HSE06@PBE predicts that hafnium(IV) silicate in F-43m has a theoretical widest gap near the Fermi level of 6.458 eV and a theoretical gap between filled and empty levels of 6.458 eV. Measurements on HfSiO4 (amorphous) find a band gap of 6.0 eV.
DFT-PBEsol gives a (10-10) thin film of palladium (~9 Å thick) a lattice constant a of 2.724 Å, a lattice constant b of 4.568 Å, a mean distance to the nearest neighbour of 2.659 Å and a height between the outermost atoms of 6.944 Å.
DFT-PBE gives the neutral Mg vacancy in magnesium telluride in Cmc2$_{1}$ (32-atom supercell at +1.5% (10-10) epitaxial strain) a mean outward shift of the defect site's first shell of neighbours of -0.042 Å and a largest shift of a host atom of 0.095 Å.
HSE06@PBE predicts that Ga2PAs in P3m1 has a theoretical band gap of 1.62 eV. As measured, Ga2PAs (alloy, F-43m) has a band gap of 2.0 eV (300 K).
rVV10 gives a neutral Mo-on-Te antisite in ordered MoS$_{1.5}$Te$_{0.5}$ in P3m1 (24-atom simulation cell) a net spin moment of the cell of 2 μB and a largest spin moment on one atom of 1.266 μB.
SCAN gives Br substituting for Se (next to 2 Sn and 1 Ti) in TiSn3S6Se2 in Cm (1 in 4) a theoretical widest gap near the Fermi level of 0.619 eV and a theoretical gap between filled and empty levels of 0.000 eV.
DFT-PBEsol gives a (100) thin film of vanadium(IV) oxide (~9 Å thick) a density of states within about 0.2 eV of the Fermi level of 0.418 states/eV per atom, a spin polarisation near the Fermi level of 86.94 % and a largest spin moment on one atom of 1.036 μB.
PET-OMat-S (machine-learned potential) predicts that an As-for-Si substitution in Mo$_{6}$AlSi in Pm-3 (1 out of 4) has a substitution energy of 0.77 eV.
DFT-PBEsol predicts that the (11-20) surface of PbCdSTe in R3m (4.3 Å film) has an ionization energy of 5.32 eV.
r²SCAN+D3(BJ) predicts that the neutral S vacancy (site 1 of 4) in ordered Hf$_{0.75}$Ti$_{0.25}$S$_{2}$ in P2/m (24-atom simulation cell) has a theoretical gap between filled and empty levels of 0.000 eV.
r²SCAN+D3(BJ) gives HfSnSeS$_{3}$ in C2/m an energy of formation of -1.13 eV/atom.
HSE06+D3(BJ) gives a neutral As-on-In antisite (site 2 of 2) in In$_{2}$Ga$_{3}$AlAs$_{6}$ in P1 (24-atom simulation cell) a theoretical widest gap near the Fermi level of 0.442 eV and a theoretical gap between filled and empty levels of 0.442 eV.